DFT results

Task: estimate the GLLB-SC result for AgAl3As2Se2 (P-4m2).
Answer: computed difference between the direct and fundamental band gaps (GLLB-SC) 0.00 eV

Q: What does r²SCAN+rVV10 give for BePtSe3 (P3m1)?
A: The total magnetic moment per atom is 0.01 μB per atom.

Q: What does r²SCAN give for silver orthovanadate (R3m)?
A: The volume is 14.8 Å³ per atom.
In experiments on Ag3VO4 (C2/c), the volume is 14.55 Å³/atom (153 K, diffraction).

Task: estimate the r²SCAN result for Fe2(P2O7)Cl2 (P-3).
Answer: volume 22.2 Å³ per atom

Q: What does r²SCAN give for the (11-22) surface of Zr3O (P6222)?
A: The surface formation energy is 1.93 J/m^2.

Q: What does r²SCAN give for Ba3CS (P-1)?
A: The computed bandgap is 0.00 eV.

Task: estimate the r²SCAN result for Ag5Au3Si2 (Pmma).
Answer: volume 18.0 Å³ per atom

Q: What does r²SCAN give for FeRuP (Pnma)?
A: The crystallographic density Dx is 8.00 g/cm^3, the cohesive energy (E_coh) is 5.20 eV atom⁻¹ and the DOS at EF is 0.194 per eV per atom.